| compound | symmetry | case | experimental value | method | remark | result |
|---|---|---|---|---|---|---|
| tetragonal AlFe₂Mn | I4/mmm, tetragonal | Si atom occupying an Al lattice site, sublattice concentration 1/8 | - | PBEsol+DMFT | - | largest local d moment surviving at long times in the paramagnet 2.409 μB; maximum equal-time d-shell moment 2.845 μB |
| orthorhombic CaO₃Sn₂ | Pnma, orthorhombic | freestanding sheet, thickness of 2 layers | - | LDA | - | valence band maximum below the vacuum level 5.08 eV |
| TaRuRhGe | I-4m2 | (100) surface, 6.0 Å film | - | HSE12s+SOC | - | work function φ 4.56 eV |
| tetragonal Cr₄W(110) surface | I4/m, tetragonal | 4.6 Å thick layer | - | GGA-PBEsol | - | surface energy σ 3.78 J/m2 |
| chalcopyrite silver thioaluminate | - | Cu atom occupying an Al lattice site, sublattice concentration 1/10 | undoped AgAlS2 (chalcopyrite, I-42d): band gap 3.13 eV | r²SCAN+rVV10 | - | computed width of the largest electronic gap close to E_F 2.224 eV; computed occupied-unoccupied gap 0.000 eV |
| hexagonal Hf₂Zr₇ | P-62m, hexagonal | Ta atom occupying a Zr lattice site (11-fold site), sublattice concentration 1/21 | - | r²SCAN | - | lattice parameter a 8.719 Å; c-axis lattice parameter 3.131 Å; average distance from the dopant site to its 11 nearest neighbors 3.110 Å; atomic volume change ΔΩ/Ω_0 -0.902 % |
| tetragonal TiV₃(100) surface | P4/nmm, tetragonal | 7.5 Å thick layer | - | r²SCAN | - | average nearest-neighbor distance 2.513 Å; separation of the film's two opposite outermost atomic planes 5.956 Å; min. internuclear distance 2.395 Å |
| monoclinic Hf₃S₈Sn | P2/m, monoclinic | freestanding sheet, thickness of 2 layers | - | r²SCAN+D3(BJ) | - | hole effective mass (harmonic mean over directions) 0.417 m_e |
| orthorhombic Au₂Cu₂In₅Sn₃ | Fmm2, orthorhombic | - | - | r²SCAN | - | calculated density 8.829 g/cm^3; average nearest-neighbor distance 2.775 Å; lattice parameter a 9.119 Å; cell parameter along the b axis 9.150 Å; c-axis lattice parameter 13.08 Å; average nearest-neighbor distance around Au (CN = 8) 2.854 Å |
| FeCoPtNi5 | P4/mmm | neutral Fe vacancy, 32-atom cell, from the pure elements | - | MACE-MPA-0 (machine-learned potential) | - | defect formation enthalpy ΔH_f 1.86 eV |
| tetragonal Ca₃ClI₂P | P4/mmm, tetragonal | - | - | GGA-PBEsol | - | hole effective mass (harmonic mean over directions) 0.314 m_e; polycrystalline shear modulus in the Voigt-Reuss-Hill approximation 22.96 GPa; modulus of elasticity (Hill average) 57.03 GPa; C11 90.68 GPa; C12 14.91 GPa; C13 9.85 GPa |
| tetragonal Al₅Ga₂InN₈ | P-4m2, tetragonal | neutral Ga vacancy, 32-site supercell | - | HSE | - | computed width of the largest electronic gap close to E_F 1.580 eV; computed occupied-unoccupied gap 1.184 eV; total spin moment m_s of the cell 3 μB; largest local spin magnetic moment μ_spin 0.620 μB |
| hexagonal GaSb₂Ti₃Zr₃ | P-62m, hexagonal | neutral Ti on the Sb site, 27-site supercell, all Δμ = 0 relative to the elemental phases | - | r²SCAN | - | defect formation enthalpy ΔH_f 3.92 eV |
| BiInSb2Te6 | Cm | I substituting for Te (site 3 of 6), 1 in 18 | - | LDA | doubtful: it includes the strain energy of another functional's geometry | energy of substitution -0.59 eV |
| Sn2PtSe6 | P-31m | sheet, 4 layers | - | HSEsol | - | computed electronic band gap 1.70 eV |
| tetragonal V₄W₃ | I4/mmm, tetragonal | neutral W vacancy (14-fold site), 35-atom supercell, V-rich conditions | - | r²SCAN | - | defect formation enthalpy ΔH_f 3.66 eV |
| orthorhombic CaGeMg | Pnma, orthorhombic | P atom occupying a Ge lattice site, sublattice concentration 1/8 | - | HSE | doubtful: it includes the strain energy of another functional's geometry | energy of substitution -0.50 eV |
| orthorhombic Ca₂PdPt₃Si₄ | C222, orthorhombic | - | - | HSE | - | D(E) averaged from about 0.4 eV below to about 0.4 eV above E_F 0.355 states/eV per atom |
| monoclinic Bi₂InTi₅ | C2/c, monoclinic | neutral Bi vacancy, 32-site supercell, all Δμ = 0 relative to the elemental phases | - | rMS-RPBEl | doubtful: it includes the strain energy of another functional's geometry | defect formation enthalpy ΔH_f 1.93 eV |
| Ni | Fm-3m | - | ordered moment 0.62 μB (for Ni, neutron scattering) | r²SCAN | - | D(E) averaged from about 0.4 eV below to about 0.4 eV above E_F 1.155 states/eV per atom; spin polarisation near the Fermi level -78.04 %; largest local spin magnetic moment μ_spin 0.841 μB |
| monoclinic GePbSn₂ | C2/m, monoclinic | - | - | r²SCAN | - | cell volume per atom 33.3 Å³/atom |
| Y2Rh3PdGa4 | C222 | Ti substituting for Y, 1 in 6 | - | HSE | - | D(E) averaged from about 0.4 eV below to about 0.4 eV above E_F 0.420 states/eV per atom |
| monoclinic Cd₈Se₃Te₅ | Cm, monoclinic | neutral Te vacancy (site 1 of 3), 32-site supercell, all Δμ = 0 relative to the elemental phases | - | r²SCAN | - | defect formation enthalpy ΔH_f 2.64 eV |
| tetragonal Al₃Ni₂ | I4/mmm, tetragonal | - | - | HSE | - | cell volume per atom 12.5 Å³/atom |